Calculated properties

LiTl2AlCl6 [Fm-3m] by DFT-PBEsol => volume 22.6 Å³/atom
MoTaTiW [Cmm2] by AM05 => volume 15.9 Å³/atom
CaIr<sub>2</sub>SiSn [I4mm] by PET-OMAD-S (machine-learned potential) => volume 18.7 Å³/atom
mercury(II) molybdate (HgMoO<sub>4</sub>) [C2/c] by DFT-HSE06 => volume 14.2 Å³/atom; vs experimental value: volume 13.58 Å³/atom (diffraction)
In<sub>4</sub>NPSb<sub>2</sub> [I-4] by DFT-r2SCAN => volume 26.6 Å³/atom
Cu<sub>2</sub>GaRh [P4/mmm], +3% axial strain in the [110] direction by DFT-PBEsol => volume 12.7 Å³/atom
Cd<sub>3</sub>Mg<sub>3</sub>Se<sub>2</sub>Te<sub>4</sub> [P3m1], (0001)-plane biaxial strain: -1% by DFT-r2SCAN => volume 31.6 Å³/atom
Ru<sub>3</sub>Ta [P6<sub>3</sub>/mmc] by DFT-PBEsol => volume 14.3 Å³/atom